Q: What does PBEsol give for ordered In₀.₂₅Al₀.₇₅Sb₀.₅As₀.₅ [C2, #5]?
A: The lattice constant a is 13.33 Å, the lattice constant b is 6.014 Å and the lattice constant c is 6.020 Å.

Task: estimate the PBE result for ordered Hg₀.₅Cd₀.₅Se₀.₅S₀.₅ [Pmm2, #25].
Answer: lattice constant a 4.319 Å, lattice constant b 4.313 Å, lattice constant c 6.097 Å, density 6.200 g/cm³, mean distance to the nearest neighbour 2.615 Å and mean distance from S to its 4 nearest neighbours 2.600 Å

Q: What does PBE give for a cadmium substitutional on silver (Cd_{Ag}) (next to 1 Ag, 7 Cu and 4 Sn) in Ag₃AuCu₈Sn₄ [Cm, #8] (1-in-6 replacement)?
A: The lattice constant a is 11.66 Å, the lattice constant b is 8.885 Å, the lattice constant c is 5.871 Å, the mean distance from the doped site to its 12 nearest neighbours is 2.928 Å and the change in volume per atom is 0.984 %.

Q: What does PBEsol give for NaNiSe₂ [C2/c, #15]?
A: The lattice constant a is 6.872 Å, the lattice constant b is 9.867 Å, the lattice constant c is 5.289 Å, the density is 4.815 g/cm³, the mean distance to the nearest neighbour is 2.476 Å and the β of the conventional cell is 112.8 °.

Q: What does PBE give for FePd₃ [Pmmn, #59]?
A: The lattice constant a is 4.451 Å, the lattice constant b is 5.537 Å, the lattice constant c is 4.787 Å, the density is 10.56 g/cm³, the mean distance to the nearest neighbour is 2.730 Å and the shortest distance between two atoms is 2.730 Å.

Q: What does PBEsol give for CNTi₂ [R3̄m, #166]?
A: The lattice constant a is 3.002 Å, the lattice constant c is 14.74 Å, the density is 5.272 g/cm³, the mean distance to the nearest neighbour is 2.122 Å and the shortest distance between two atoms is 2.120 Å.

Task: estimate the rev-vdW-DF2 result for a phosphorus substitutional on sulfur (P_{S}) in PdSSe [Pca2₁, #29] (with 12.5% phosphorus).
Answer: lattice constant a 5.766 Å, lattice constant b 6.916 Å, lattice constant c 5.824 Å, mean distance from the doped site to its 3 nearest neighbours 2.350 Å and change in volume per atom -4.220 %

Task: estimate the PBEsol result for a silver substitutional on lead (Ag_{Pb}) in ordered PbSe₀.₅Te₀.₅ [R3̄m, #166] (1-in-14 replacement).
Answer: lattice constant a 4.395 Å, lattice constant c 21.54 Å, mean distance from the doped site to its 6 nearest neighbours 2.947 Å and change in volume per atom -2.494 %

Task: estimate the r2SCAN result for wilkmanite (Ni3Se4) [C2/m].
Answer: lattice constant a 12.07 Å, lattice constant b 3.626 Å and lattice constant c 6.145 Å
Experimentally, it has a = 12.15 Å (powder, diffraction, on the paper's own axes).

Q: What does r2SCAN give for InLiMn₂Te₄ [I4̄2m, #121]?
A: The lattice constant a is 6.386 Å and the lattice constant c is 12.67 Å.

Q: What does PBE give for antiperovskite OPbSr₃?
A: The lattice constant a is 5.211 Å, the density is 5.705 g/cm³, the mean distance to the nearest neighbour is 2.821 Å and the mean distance from Pb to its 12 nearest neighbours is 3.685 Å.
As measured, it has a = 5.15 Å (diffraction).

Task: estimate the PBE result for an iron substitutional on cobalt (Fe_{Co}) in CoNiSi₄ [Pmmn, #59] (1-in-4 replacement).
Answer: lattice constant a 3.809 Å, lattice constant b 5.392 Å, lattice constant c 7.600 Å, mean distance from the doped site to its 8 nearest neighbours 2.312 Å and change in volume per atom 0.115 %

Q: What does PBEsol give for a cadmium substitutional on aluminum (Cd_{Al}) in AgAl₂LiPd₄ [R3̄m, #166] (with 12.5% cadmium)?
A: The lattice constant a is 4.304 Å, the lattice constant c is 21.30 Å, the mean distance from the doped site to its 14 nearest neighbours is 2.862 Å and the change in volume per atom is 1.300 %.

Q: What does PBEsol give for Fe2CoNi2 [I4mm]?
A: The lattice constant a is 2.428 Å and the lattice constant c is 18.09 Å.

Task: estimate the PBE result for a (010) film of W2GeSi3 (about 12 Å thick ({110} on the underlying tetragonal axes)).
Answer: lattice constant a 4.607 Å, lattice constant b 7.971 Å, mean distance to the nearest neighbour 2.559 Å and height between the outermost atoms 9.844 Å

Q: What does r2SCAN give for a germanium substitutional on arsenic (Ge_{As}) in As₂CaO₆ [P3̄1m, #162] (1-in-6 replacement)?
A: The lattice constant a is 4.871 Å, the lattice constant c is 5.087 Å, the mean distance from the doped site to its 6 nearest neighbours is 1.892 Å and the change in volume per atom is 0.569 %.

Q: What does PBEsol give for a carbon substitutional on nitrogen (C_{N}) in ε-Fe₃N (with 16.7% carbon)?
A: The lattice constant a is 4.577 Å, the lattice constant c is 4.264 Å, the mean distance from the doped site to its 6 nearest neighbours is 1.890 Å and the change in volume per atom is 0.028 %.

Task: estimate the PBE result for AlN₂OTa [Cc, #9].
Answer: lattice constant a 9.955 Å, lattice constant b 6.104 Å and lattice constant c 5.454 Å

Q: What does PBE give for AlLuO₃ [Cm, #8]?
A: The lattice constant a is 11.60 Å, the lattice constant b is 3.177 Å and the lattice constant c is 7.372 Å.

Q: What does PBEsol give for ordered W₀.₅Mo₀.₅N [Pmm2, #25]?
A: The lattice constant a is 2.844 Å, the lattice constant b is 2.849 Å, the lattice constant c is 9.858 Å, the density is 12.80 g/cm³, the mean distance to the nearest neighbour is 2.163 Å and the shortest distance between two atoms is 2.143 Å.

Q: What does PBEsol give for sylvite (ClK)?
A: The lattice constant a is 6.217 Å.
Experiment gives it a = 6.293 Å (powder XRD).

Task: estimate the PBEsol result for a hafnium substitutional on indium (Hf_{In}) (site 1 of 2) in ordered In₀.₅Al₀.₅Sb [Cm, #8] (with 12.5% hafnium).
Answer: lattice constant a 14.87 Å, lattice constant b 4.470 Å, lattice constant c 7.799 Å, mean distance from the doped site to its 4 nearest neighbours 2.786 Å and change in volume per atom 0.301 %

Task: estimate the r2SCAN result for PtSe₄Sn [Imma, #74].
Answer: lattice constant a 7.510 Å, lattice constant b 7.706 Å and lattice constant c 10.62 Å

Q: What does PBE give for Ge3Si7 [Cm]?
A: The lattice constant a is 13.03 Å, the lattice constant b is 3.927 Å and the lattice constant c is 9.622 Å.